When Al2GaYN4 (space group #6) is calculated with DFT (PBEsol), the average volume per atom is 12 Å³ per atom.
When ordered W0.5Mo0.5 (space group #65) (+1% biaxial strain in the (001) plane) is calculated with DFT (PBEsol), the average volume per atom is 16 Å³ per atom.
When Au2PbPSb (space group Amm2) is calculated with SevenNet-0 (machine-learned potential), the average volume per atom is 26 Å³ per atom.
When MgB2ZrO6 (space group R-3) (-2.25% biaxial strain in the (0001) plane) is calculated with DFT (PBE), the average volume per atom is 10 Å³ per atom.
When Al (space group #225) is calculated with SCAN, the average volume per atom is 16 Å³ per atom. Measurements on it find a volume of 16.60 Å³/atom (diffraction).
We ran DFT (PBEsol) on Sc2YN3 (space group #71) and found that its average volume per atom is 12 Å³ per atom.
We ran PET-MAD-S 1.6 (machine-learned potential) on MoP (space group #187) (-2% biaxial strain in the (0001) plane) and found that its average volume per atom is 14 Å³ per atom. In the lab, unstrained MoP (P-6m2) shows a volume of 14.35 Å³/atom (diffraction).
When Sn3Ba2 (space group #71) (+1.6% biaxial strain in the (010) plane) is calculated with PET-OMat-S (machine-learned potential), the average volume per atom is 38 Å³ per atom.